{"formula": "ordered GaP0.5As0.5(11-20) surface", "sg": "P3m1", "case": "7.8 Å thick film", "xc": "DFT (LDA)", "conduction band minimum below the vacuum level [eV]": 4.1}
{"formula": "AgY", "sg": "Pm-3m", "xc": "DFT-r2SCAN", "mean atomic volume [Å³ per atom]": 24, "expt.": "volume = 23.52 Å³/atom (diffraction)"}
{"formula": "ordered ZnSe0.5S0.5", "sg": "P-4m2", "xc": "WC", "remark": "doubtful: it includes the strain energy of another functional's geometry", "enthalpy of mixing ΔH_mix from the F-43m end members ZnS and ZnSe [meV per atom]": 9.815}
{"formula": "Ba2PtH6(110) surface", "sg": "Cmce", "case": "10.9 Å thick film", "xc": "DFT-HSE06", "conduction band minimum below the vacuum level [eV]": 1.4}
{"formula": "ordered Ga0.75Al0.25N", "sg": "Pm", "xc": "GW (G₀W₀@PBE)", "calculated bandgap [eV]": 3.4, "expt.": "Ga0.75Al0.25N (alloy, P63mc): band gap = 3.95 eV (film, 106 nm, 300 K, spectroscopic ellipsometry)"}
{"formula": "matlockite-type BaFI", "sg": "P4/nmm", "case": "V_I (q = 0) defect, 24-atom simulation cell", "xc": "PBE0@PBE", "calculated largest energy gap near the Fermi level [eV]": 3.716, "calculated HOMO-LUMO energy gap ΔEHL [eV]": 1.456, "net spin magnetisation per cell [μ_B]": 1, "largest local spin magnetic moment μ_spin [μ_B]": 0.014}
{"formula": "MgAl2N2(11-20) surface", "sg": "R-3m", "case": "6.1 Å thick film", "xc": "DFT-PBE", "surface energy [J/m2]": 1.7}
{"formula": "TiAl2", "sg": "Cmmm", "xc": "SCAN", "density of electronic states g(E) within roughly 0.4 eV on either side of the Fermi level [states/eV per atom]": 0.444}